hexagonal ZnS
functional: PBE
volume: 20.3 A^3/atom
measured: volume 19.81 Å³/atom (diffraction)

NiAs-type PtSb (space group #194), (112̄0) biaxial strain, ε = -1%
functional: PET-OMAD-S (machine-learned potential)
volume: 20.4 A^3/atom
measured: unstrained PtSb (P63/mmc): volume 20.20 Å³/atom (diffraction)

beta-SbO2 (space group C2/c), -3% uniaxial strain along [100]
functional: PET-OMAD-S+D3(BJ) (machine-learned potential)
volume: 12.2 A^3/atom
measured: unstrained SbO2 (C2/c): volume 12.66 Å³/atom (diffraction)

TiGe (titanium germanide) (space group #194)
functional: RPBE
volume: 22.2 A^3/atom

CrMoN₂ (chromium molybdenum nitride) (space group #156), uniaxial strain ∥ [11̄00]: -3%
functional: PBE
volume: 9.1 A^3/atom

ZnCdTe₂ (zinc cadmium telluride) (space group #115)
functional: MACE-MPA-0+D3(BJ) (machine-learned potential)
volume: 31.7 A^3/atom

RuPbS₄ (ruthenium lead sulfide) (space group #65), under an applied pressure of 2.5 GPa
functional: PBE
volume: 21.8 A^3/atom

LaCo₂Ge₂ (lanthanum cobalt germanide) (space group #139)
functional: SCAN
volume: 16.7 A^3/atom

La2PtZn (space group P4/mmm)
functional: PBE
volume: 25.7 A^3/atom

Mo6PbS8 (space group R-3), +2.4% biaxial strain in the (0001) plane
functional: PET-OMat-S (machine-learned potential)
volume: 20.0 A^3/atom
measured: unstrained Mo6PbS8 (R-3): volume 18.63 Å³/atom (diffraction)

Cd₄SSe₃ (space group #47)
functional: MACE-MPA-0 (machine-learned potential)
volume: 23.0 A^3/atom

HfNi₂Si₂ (hafnium nickel silicide) (space group #139), (001) biaxial strain, ε = +1.2%
functional: PBE
volume: 13.8 A^3/atom

Y₂InN₃ (yttrium indium nitride) (space group #139)
functional: PET-OMAD-S (machine-learned potential)
volume: 13.8 A^3/atom

TlAu3O2 (space group P-3m1)
functional: PBE
volume: 22.6 A^3/atom

PbGeO2 (space group P4/nmm)
functional: rVV10
volume: 18.1 A^3/atom

Ni3O4 (space group Fd-3m)
functional: PBE
volume: 9.6 A^3/atom

Al₈P₅As₃ (space group #6)
functional: GFN1-xTB (tight binding)
volume: 21.4 A^3/atom

Ge₄SSe₃ (space group #123)
functional: PBE
volume: 22.1 A^3/atom

21R-SiC, (0001) biaxial strain, ε = +2.4%
functional: PET-OMat-S (machine-learned potential)
volume: 10.9 A^3/atom
measured: unstrained SiC (P3m1): volume 10.33 Å³/atom (diffraction)

TaNbRh₆ intermetallic (space group #123)
functional: PBEsol
volume: 14.2 A^3/atom

CsRbAgAsCl₆ (space group #216)
functional: r2SCAN
volume: 27.9 A^3/atom

Pb₄SnSe₄Te (space group #160), (0001) biaxial strain, ε = -2.25%
functional: GFN1-xTB (tight binding)
volume: 25.6 A^3/atom

Pb₂P₂S₇ (space group #5), uniaxial strain ∥ [001]: +0.5%
functional: PET-OMat-S (machine-learned potential)
remark: doubtful: it relaxed to a cell whose proportions differ from the given one's by over 8%
volume: 27.6 A^3/atom

Ge₃Sb₂Se₃Te₃ (space group #12)
functional: MACE-MPA-0 (machine-learned potential)
volume: 27.7 A^3/atom

Ta₂SSe₃ (space group #160), (0001) biaxial strain, ε = -1.5%
functional: PBE+D3(BJ)
volume: 20.1 A^3/atom

mu-Mo₆Co₇, (0001) biaxial strain, ε = +0.8%
functional: EAM (force field)
volume: 13.7 A^3/atom
measured: unstrained Mo6Co7 (R-3m): volume 12.90 Å³/atom (diffraction)

Sc₂Ge₂Te₅ (space group #164)
functional: rev-vdW-DF2
volume: 28.5 A^3/atom

GeSc₂S₂Te₂ (space group #119)
functional: PBEsol
volume: 23.7 A^3/atom

PbSrZr2O6 (space group P4/mmm)
functional: PET-OMat-S (machine-learned potential)
volume: 14.6 A^3/atom

rhombohedral GeSe
functional: r2SCAN
volume: 23.7 A^3/atom
measured: GeSe (Pnma): volume 22.57 Å³/atom (diffraction)

CaCuGeSe₃ (space group #174)
functional: PBE
volume: 24.0 A^3/atom

La₂Ni₂I (lanthanum nickel iodide) (space group #187), (112̄0) biaxial strain, ε = -1.5%
functional: MACE-MPA-0 (machine-learned potential)
volume: 26.3 A^3/atom